Calculated properties

[revPBE] TiHfN₂ (space group P4/mmm), +2% biaxial strain parallel to (001): theoretical energy band gap = 0.00 eV
[GGA-PBE] LiAuSb (space group P4/nmm): theoretical energy band gap = 0.00 eV
[PET-OMat-S (machine-learned potential)] Al₄Y₃N₇ (space group C2/m): volume = 11.6 Å^3/atom
[GGA-PBE] SnSi₂O₆ (space group C2), P = 3 GPa: harmonic average of the effective mass of holes over crystal directions = 2.961 m0
[GGA-PBEsol] Ga₃In₂AlAs₆ (space group Cm), +3.6% [001]/[010] shear strain: strain energy per atom = 3.800 meV/atom, shear stress = 1.363 GPa
[SevenNet-l3i5 (machine-learned potential)] W₄TaC₅ (space group P-6m2), +1.5% biaxial strain parallel to (0001): strain energy per atom = 10.64 meV/atom, mean in-plane stress (negative in compression) = 10.32 GPa
[CHGNet 0.3.0+D3(BJ) (machine-learned potential)] CdI2-type magnesium iodide: volume = 33.2 Å^3/atom [experiment: volume 34.18 Å³/atom (150 K, diffraction)]
[GGA-PBEsol] alpha-germanium nitride, (0001) in-plane biaxial strain of -2.4%, no out-of-plane cell relaxation (remark: without LO-TO splitting): top zone-centre optical mode = 920 cm^-1 [experiment: unstrained Ge3N4 (Fd-3m): highest zone-centre phonon 856 cm⁻¹ (powder, Raman spectroscopy)]
[PBE+D3] zinc-blende GaAs (space group F-43m), +4.5% shear strain between [110] and [001]: strain energy per atom = 7.745 meV/atom, shear stress = 2.325 GPa
[GGA-PBEsol] W₂Si₃Ge (space group Amm2), +0.8% biaxial strain parallel to (001): density of electronic states g(E) within roughly 0.2 eV on either side of the Fermi level = 0.112 states/eV per atom, strain energy per atom = 2.683 meV/atom, mean in-plane stress (negative in compression) = 3.916 GPa
[GGA-PBEsol] Ag2CuSn (space group Pm), +2.4% biaxial strain in the (001) plane: density of electronic states g(E) within roughly 0.2 eV on either side of the Fermi level = 0.279 states/eV per atom, mean in-plane stress (negative in compression) = 2.474 GPa
[revPBE] aluminum antimonide: volume = 30.6 Å^3/atom [experiment: volume 28.86 Å³/atom (diffraction)]
[rev-vdW-DF2] CdGePSb (space group R3m), lattice fixed to that of CdGePAs: mean Fermi speed = 3.866 10⁵ m/s
[WC] Mo6PbSe4S4 (space group P-1) (remark: doubtful: the average over energy may be far from the value at the Fermi level itself, and can even change the other way): density of electronic states g(E) within roughly 0.4 eV on either side of the Fermi level = 0.461 states/eV per atom
[SevenNet-0 (machine-learned potential)] cubic GeTe (space group Fm-3m): volume = 27.1 Å^3/atom [experiment: volume 26.81 Å³/atom (diffraction)]
[r²SCAN] MoV3O8 (space group C2/m): volume = 10.2 Å^3/atom
[PET-OMat-S (machine-learned potential)] AlCuNi (space group F-43m): formation energy per atom = 0.01 eV per atom
[GGA-PBEsol] Al₅P₄As (space group I-4), -3% biaxial strain parallel to (001): lattice constant a = 8.453 Å, length of lattice vector c = 5.677 Å, mass density = 2.733 g cm⁻³, mean nearest-neighbour (NN) spacing = 2.354 Å, d_min(P–first shell) = 2.345 Å, longest P bond length in the first coordination shell = 2.351 Å
[GLLB-SC] ZnCdS₂ (space group P3m1), +3% biaxial strain parallel to (0001): harmonic average of the effective mass of holes over crystal directions = 0.470 m0
[HSE06@PBE] AlGaN₂ (space group Cm): theoretical Eg (direct) = 4.050 eV
[rev-vdW-DF2] MoSTe (space group R3m), +3.6% biaxial strain parallel to (0001) (remark: without LO-TO splitting): top zone-centre optical mode = 372 cm^-1
[MACE-MPA-0 (machine-learned potential)] AlCuCoW (space group P4mm), uniaxially strained by +2% along [100], zero transverse strain: strain energy per atom = 4.893 meV/atom, uniaxial normal stress (compression negative) = 5.812 GPa
[MACE-MPA-0+D3(BJ) (machine-learned potential)] Ti₃HfO₈ (space group C222), +1.5% biaxial strain parallel to (010): volume = 12.3 Å^3/atom
[PBE+U] lithium hexafluorovanadate(III) (space group P2₁/c): lattice constant a = 5.131 Å, b = 5.134 Å, length of lattice vector c = 9.513 Å, angle β between the conventional lattice vectors a and c = 122.5 °